Crystal & Symmetry & System & Theory & V/N [Å^3/atom] & expt. \\
\hline
W & - & ε_biax = -2% in the (001) plane & DFT (PBEsol) & 15.3 & unstrained W (Im-3m): volume 15.85 Å³/atom (298 K, diffraction) \\
V-Pd compound VPd₂ & Immm & - & DFT (PBEsol) & 13.9 & volume 14.18 Å³/atom (diffraction) \\
tetragonal Pt₂Si & - & [100] axis strained uniaxially by +0.75% & CHGNet 0.3.0 (machine-learned potential) & 15.8 & unstrained Pt2Si (I4/mmm): volume 15.49 Å³/atom (diffraction) \\
β′-MgAg & - & under 2.5 GPa pressure & DFT-LDA & 16.5 & MgAg (Pm-3m) at ambient pressure: volume 17.64 Å³/atom (diffraction) \\
3R-CaSi₂ & - & [112̄0] axis strained uniaxially by -2.4% & r2SCAN meta-GGA & 22.1 & unstrained CaSi2 (P-3m1): volume 22.25 Å³/atom (diffraction) \\
δ-AuSn & P6₃/mmc & under 4 GPa pressure & PBE+D3(BJ) & 22.2 & AuSn (P63/mmc) at ambient pressure: volume 22.35 Å³/atom (diffraction) \\
marcasite-type FeSe₂ & Pnnm & under 6 GPa pressure & DFT (PBEsol) & 15.3 & FeSe2 (Pnnm) at ambient pressure: volume 16.52 Å³/atom (198 K, diffraction) \\
Cu & - & ε_biax = -1.6% in the (001) plane & DFT (PBEsol) & 11.2 & unstrained Cu (Fm-3m): volume 11.81 Å³/atom (diffraction) \\
BaIn4 & I4/mmm & - & MACE-MPA-0 (machine-learned potential) & 31.1 & - \\
CsCl-type RhAl & - & - & DFT (PBEsol) & 13.1 & - \\
zinc-blende BeS & F4̄3m & [110] axis strained uniaxially by -0.5% & DFT-LDA & 13.7 & - \\
Au & - & under 3 GPa pressure & PET-OMAD-S (machine-learned potential) & 16.6 & Au (Fm-3m) at ambient pressure: volume 16.88 Å³/atom (293 K, diffraction) \\
SrMg2N2 & P-3m1 & - & DFT (PBEsol) & 14.3 & - \\
hexagonal LaCl3 & P63/m & - & RPBE & 28.8 & - \\
B2 CoAl & Pm-3m & +0.75% uniaxial strain along [110] & EAM (force field) & 11.0 & - \\
CdCl₂ (cadmium chloride) & R3̄m & [112̄0] axis strained uniaxially by +2.4% & r²SCAN+D3(BJ) & 24.9 & unstrained CdCl2 (R-3m): volume 24.94 Å³/atom (diffraction) \\
WSiC2 & P3m1 & - & DFT (PBEsol) & 11.5 & - \\
HfWAlC & P-6m2 & - & PET-OMAD-S (machine-learned potential) & 14.4 & - \\
delta′-LiAl3 & Pm-3m & - & SCAN & 16.0 & - \\
In3P2As & P3m1 & - & PET-OMAD-S (machine-learned potential) & 26.3 & - \\
AgSb (silver antimonide) & P6̄m2 & - & PBE+D3 & 23.1 & - \\
ordered Zn₀.₂₅Cd₀.₇₅Te & P4̄3m & - & DFT (PBEsol) & 32.6 & - \\
half-Heusler NbRuSb & F-43m & - & DFT-LDA & 18.8 & - \\
cubic BAs & F4̄3m & ε_biax = +2% in the (001) plane & DFT (PBE) & 14.4 & unstrained BAs (F-43m): volume 13.63 Å³/atom (diffraction) \\
calcite-type InBO₃ & - & - & DFT-LDA & 10.1 & volume 10.36 Å³/atom (296 K, diffraction) \\
ZrHfNb₂N₄ (zirconium hafnium niobium nitride) & P6̄m2 & - & PET-OMAD-S (machine-learned potential) & 11.0 & - \\
anti-CdI2-type Ta₂C & - & under 9 GPa pressure & DFT-LDA & 12.9 & Ta2C (P-3m1) at ambient pressure: volume 13.77 Å³/atom (293 K, diffraction) \\
BN & F4̄3m & [110] axis strained uniaxially by -1% & PBE+D3(BJ) & 5.8 & unstrained BN (F-43m): volume 5.91 Å³/atom (diffraction) \\
Hf2TiN3 & I4/mmm & - & PET-OMAD-S (machine-learned potential) & 10.8 & - \\
InAl₂Sb₃ (indium aluminum antimonide) & I4̄m2 & - & PET-OMAD-S (machine-learned potential) & 30.8 & - \\
Na₂IF & P4/mmm & - & DFT (PBEsol) & 25.3 & - \\
hcp Zn & P6₃/mmc & ε_biax = +2.4% in the (0001) plane & PBEsol+D3(BJ) & 13.6 & unstrained Zn (P63/mmc): volume 15.21 Å³/atom (diffraction) \\